DFT results

compound; space group; system; method; remark; result; measured
tetragonal CdMg2Se4Zn; I-42m, tetragonal; -; GGA-PBEsol; doubtful; κph ∥ c at 300 K 5.671 W/m-K; -
Ag2ZnGeTe4; I-4; -; GGA-PBEsol; doubtful; κph ∥ c at 300 K 2.007 W/m-K; -
trigonal C2SiZr; P3m1, trigonal; 7.5 GPa; GGA-PBEsol; doubtful: two programs disagree under PBEsol; κph ∥ c at 300 K 17.07 W/m-K; -
rhombohedral N4Zr3; R-3m, rhombohedral; -; r²SCAN; doubtful; κph ∥ c at 300 K 5.670 W/m-K; -
hexagonal MgSe3Zn2; P6_3mc, hexagonal; -; GGA-PBEsol; doubtful; κph ∥ c at 300 K 7.962 W/m-K; MgSe3Zn2 (alloy, P63mc): thermal conductivity 2.287 W/(m K) (295 K, photopyroelectric calorimetry)
chalcopyrite BCuSe2; I-42d, tetragonal; -; GGA-PBEsol; doubtful; κph ∥ c at 300 K 8.929 W/m-K; -
tetragonal Ga2MgN4Si; I-42m, tetragonal; +3% biaxial strain parallel to (001); GGA-PBEsol; doubtful: two programs disagree under PBEsol; κph ∥ c at 300 K 52.96 W/m-K; -
berndtite (S2Sn); P-3m1, trigonal; 3 GPa; r2SCAN+D3(BJ); doubtful: two programs disagree under rev-vdW-DF2; κph ∥ c at 300 K 4.917 W/m-K; S2Sn (P-3m1): thermal conductivity 3.45 W/(m K) (nanostructure, 16 nm, in the basal plane, 295 K, microfabricated thermoelectric measurement platform)
trigonal AlGa4InP6; P3m1, trigonal; -; r²SCAN; doubtful; κph ∥ c at 300 K 25.86 W/m-K; -
TiSiC2; P-4m2; at 5 GPa; GGA-PBEsol; doubtful: two programs disagree under PBEsol; κph ∥ c at 300 K 42.30 W/m-K; -
Ga2AlAs3; I-4m2; at 1.5 GPa; GGA-PBEsol; doubtful: two programs disagree under PBEsol; κph ∥ c at 300 K 26.27 W/m-K; -
tetragonal GeO4Zr; I-4m2, tetragonal; -; GGA-PBEsol; doubtful; κph ∥ c at 300 K 8.241 W/m-K; -
rhombohedral BSe; R-3m, rhombohedral; -; rev-vdW-DF2; doubtful: two programs disagree under rev-vdW-DF2; κph ∥ c at 300 K 3.093 W/m-K; -
MgCd2HgSe4; I-42m; -; GGA-PBEsol; doubtful: two programs disagree under PBEsol; "κph ∥ c at 300 K 2.022 W/m-K; static refractive index n(0) averaged over directions 2.817"; -
MgCN2; P63/mmc; +1.5% shear strain between [1-100] and [11-20]; r²SCAN; doubtful; κph ∥ c at 300 K 20.58 W/m-K; -
trigonal Cd2HgMg3Se6; P3m1, trigonal; -; r²SCAN; doubtful; κph ∥ c at 300 K 1.183 W/m-K; -
rhombohedral Cd5Mg3S8; R3m, rhombohedral; -; r²SCAN; doubtful; κph ∥ c at 300 K 6.672 W/m-K; -
trigonal CdMg2O3; P-3m1, trigonal; 2 GPa; r²SCAN; doubtful; κph ∥ c at 300 K 9.468 W/m-K; -
tetragonal Al4CN2O; I-42m, tetragonal; -; r²SCAN; doubtful; κph ∥ c at 300 K 87.12 W/m-K; -
rhombohedral NaO3Ta; R-3, rhombohedral; -; GGA-PBEsol; doubtful; κph ∥ c at 300 K 2.333 W/m-K; -
rhombohedral HgMgS5Zn3; R3m, rhombohedral; -; r²SCAN; doubtful: two programs disagree under PBEsol; κph ∥ c at 300 K 0.899 W/m-K; -
Pb2Si3Ge5; R3m; -; r²SCAN; "doubtful; metallic, and in good metals electrons carry most of the heat; the lattice part leaves out scattering by electrons, so may be too high"; κph ∥ c at 300 K 5.285 W/m-K; -
tetragonal Ag2BGaS4; I-4, tetragonal; -; r²SCAN; doubtful; κph ∥ c at 300 K 0.951 W/m-K; -
rhombohedral As4In7Sb3; R3m, rhombohedral; -; GGA-PBEsol; "doubtful; metallic, and in good metals electrons carry most of the heat; the lattice part leaves out scattering by electrons, so may be too high"; κph ∥ c at 300 K 6.359 W/m-K; -
trigonal Cd2HgMg3S6; P3m1, trigonal; -; r²SCAN; doubtful; κph ∥ c at 300 K 1.332 W/m-K; -
Cd3HgZn3Se7; R3m; -; GGA-PBEsol; doubtful; κph ∥ c at 300 K 1.152 W/m-K; -
ZnGa2GeN4; I-42m; +4.5% biaxial strain in the (001) plane; GGA-PBEsol; doubtful: two programs disagree under PBEsol; κph ∥ c at 300 K 56.93 W/m-K; -
rhombohedral Ga3InO6; R-3, rhombohedral; -; GGA-PBEsol; doubtful; κph ∥ c at 300 K 4.829 W/m-K; -
rhombohedral AlIn4Sb5; R3m, rhombohedral; -; GGA-PBEsol; doubtful: two programs disagree under PBEsol; κph ∥ c at 300 K 7.368 W/m-K; -
tetragonal BMg3N3; P4/mmm, tetragonal; starting symmetry: Pmmm; r²SCAN; doubtful: the k-mesh, or the interpolation on it, may be too coarse; κph ∥ c at 300 K 12.89 W/m-K; -
TeSbI; P3m1; -; rVV10; doubtful; κph ∥ c at 300 K 0.924 W/m-K; -
trigonal HgS4Zn3; P3m1, trigonal; -; GGA-PBEsol; doubtful: two programs disagree under PBEsol; "κph ∥ c at 300 K 1.912 W/m-K; direction-averaged lattice contribution to the thermal conductivity at 300 K with every element isotopically pure 4.111 W/m-K"; -